DFT results

- antiperovskite Lu3AlC: WC calculated Eg 0.00 eV
- PbZn3Te4 (R3m): LAK calculated Eg 0.93 eV
- YCuO3 (R-3c), biaxial ε∥ = +1.6%, (0001) plane: MS-PBEl calculated Eg 0.00 eV
- YSn2 (Cmcm), biaxial ε∥ = +1.2%, (001) plane: DFT-r2SCAN calculated Eg 0.00 eV
- MnRhCoAl (P42/mmc): DFT-HSE06 calculated Eg 0.00 eV
- Mg6SnAl (P4/mmm), +1.5% biaxial strain in the (100) plane, other dimensions held: DFT-HSE06 calculated Eg 0.00 eV
- RuGa2 (P4/mmm): DFT-HSE06 calculated Eg 0.00 eV [experiment: RuGa2 (Fddd): optical gap = 0.85 eV (298 K)]
- B2 MnPd (Pm-3m), -1.2% biaxial strain in the (001) plane: OFR2 (remark: not the ground state) calculated Eg 0.00 eV [experiment: unstrained MnPd (P4/mmm): band gap = 0 eV (metallic, no gap)]
- WIr4Ag3 (I4/mmm): DFT-HSE06 calculated Eg 0.00 eV
- Cd2SiTe4 (I-42m), on the lattice of Hg2SiTe4: DFT-HSE06 calculated Eg 2.30 eV
- Ga2TeSe4 (I4/m), +1% axial strain in the [001] direction: DFT-r2SCAN calculated Eg 1.76 eV
- In5GaAs2Sb4 (Cm), +1% biaxial strain in the (010) plane: DFT (LDA) calculated Eg 0.00 eV
- Ga2SSeTe (Cm): GW (G₀W₀@HSE06) calculated Eg 2.05 eV
- HgPbMg2Te4 (C2/m): DFT-r2SCAN calculated Eg 0.00 eV
- GdSb2O4Cl (P4/mmm): DFT-HSE06 calculated Eg 1.56 eV
- NbSe2 (P63/mmc), biaxial ε∥ = -3%, (0001) plane: v2-sregTM calculated Eg 0.00 eV [experiment: unstrained NbSe2 (P-6m2): band gap = 0 eV (a metal, no gap)]